formula; space group; system; lab value; theory; remark; result
BaV2F6; P-31m; -; -; r2SCAN+D3(BJ)-ATM; not the ground state; E_f -3.39 eV per atom
Na2Li2CaP2; #166; -; -; SG4; doubtful; low-frequency dielectric constant 15.8
cubic SrNbO3; -; -; -; PBEsol; -; "N(E) within ~0.4 eV of E_F 0.238 states/eV per atom; highest zone-center phonon frequency of the computed cell 771.4 cm⁻¹"
Mg2CdZn2Se5; #160; -; -; SCAN; -; calculated band gap 1.71 eV
Ag2PbGeS2Se2; C2; -; -; LDA; -; volume 22.6 Å³/atom
YAlHfN2; C2/m; -; -; rVV10; -; E_f -1.21 eV per atom
AlSc4Zr; #123; -; -; r2SCAN; -; "N(E) within ~0.2 eV of E_F 1.117 states/eV per atom; directionally averaged bare plasma frequency 2.782 eV; Drude plasma frequency for light polarized in the basal plane 3.131 eV; c-axis unscreened plasma energy 1.903 eV; direction-averaged ρλ 17.07 10⁻¹⁶ Ω m²; bulk resistivity × MFP, basal plane 14.45 10⁻¹⁶ Ω m²"
Pd3RuSi8; Pm-3m; -; -; PBEsol; doubtful; N(E) within ~0.4 eV of E_F 0.234 states/eV per atom
In3GaN4; #8; -; -; r2SCAN; -; "density 6.718 g/cm^3; mean distance to the closest neighbouring atom 2.055 Å; lattice constant a 12.70 Å; lattice parameter b 3.454 Å; unit cell dimension c 5.999 Å; angle between the a and c axes of the conventional cell 117.9 °"
Th3P4-type Zr3N4; -; -; band gap = 1.6 eV (cubic (c-Zr3N4)); r2SCAN+SOC; -; calculated band gap 0.98 eV
Zr3TaN; Pm-3m; on the lattice of Ti3TaN; -; HISS+SOC; -; calculated band gap 0.00 eV
3R-MoSe2; #160; +1% uniaxial strain along [1-100]; MoSe2 (R3m): optical gap = 1.54 eV (nanostructure, 1 layer, photoluminescence); optB86b-vdW; -; calculated band gap 0.82 eV
wurtzite SiC; -; +0.8% uniaxial strain along [1-100]; unstrained SiC (3-layer polytype, F-43m): highest zone-centre phonon = 795 cm⁻¹ (Raman); r2SCAN; without LO-TO splitting; ω_max(Γ) 845 cm⁻¹
BiSbTe2I2; #6; -; -; HSE06+D3; -; "lattice constant a 7.013 Å; lattice parameter b 4.308 Å; unit cell dimension c 7.470 Å; density 6.179 g/cm^3; mean distance to the closest neighbouring atom 3.037 Å; angle between the a and c axes of the conventional cell 90.03 °"
Sc2PtPd; P4/mmm; -; -; LDA; -; calculated band gap 0.00 eV
ZrTiNbN3; Imm2; -; -; MACE-MPA-0 (machine-learned potential); -; "shear modulus (VRH average) 89.98 GPa; aggregate Young's modulus Y (VRH) 242.7 GPa; Poisson's ratio (Voigt–Reuss–Hill average) 0.349; polycrystalline P-wave velocity 7.493 km/s; transverse elastic wave velocity in the polycrystal 3.611 km/s; Debye temperature derived from elastic moduli 543.6 K"
TaNbMo; #74; -; -; HSE06; -; calculated band gap 0.00 eV
HfNiGa; #107; -; -; PBEsol; -; E_f -0.45 eV per atom
ScZrNi2; Amm2; -; -; PBEsol; -; calculated band gap 0.00 eV
NbVRh2Pt2Zn2; #21; -; -; WC; -; net magnetic moment μ 0.07 μB/atom
KClF6; #148; +0.75% uniaxial strain along [11-20]; -; HISS; -; calculated minimum direct energy gap 4.932 eV
YRhS; #216; -; -; HSE12; -; calculated minimum direct energy gap 0.550 eV
Pt2GeSi; #31; -; -; LDA; doubtful: it includes the strain energy of another functional's geometry; E_f -0.59 eV per atom
MgTe; F-43m; -; band gap = 3.5 eV (quoted in the Experimental column of Table 1); PBEsol; -; calculated band gap 2.35 eV
KNaSnPbBr6; #146; -; -; PET-OMat-S (machine-learned potential); -; "elastic stiffness constant C44 7.55 GPa; highest zone-center phonon frequency of the computed cell 140.1 cm⁻¹; mixing enthalpy with respect to R3 KNaPb2Br6 and R3 KNaSn2Br6 1.400 meV per atom; Poisson's ratio (Voigt–Reuss–Hill average) 0.373; polycrystalline P-wave velocity 2.423 km/s; transverse elastic wave velocity in the polycrystal 1.089 km/s"
Li2ZnSi; #216; -; -; mTASK; -; electron effective mass 0.45 m0
Ti3TeSe5; #157; -; -; rev-vdW-DF2; -; lowest zone-center optical phonon frequency (negative if imaginary) 94.65 cm⁻¹
InSi2; #166; -; -; r2SCAN+SOC; -; E_f 0.27 eV per atom
hexagonal Ga2S3; -; -1% biaxial strain in the (0001) plane; -; r2SCAN; -; "E_strain 1.074 meV per atom; average in-plane stress (tensile positive) -0.809 GPa"
Ru2CuAl3; #65; -; -; r2SCAN; -; E_f -0.67 eV per atom
ZrRhSb; #216; +1.5% biaxial strain in the (110) plane, other dimensions held; -; SCAN+rVV10; -; "E_strain 9.996 meV per atom; average in-plane stress (tensile positive) 5.253 GPa"
Ba2ZnF6; #164; +0.75% uniaxial strain along [0001]; -; HISS; -; calculated minimum direct energy gap 9.453 eV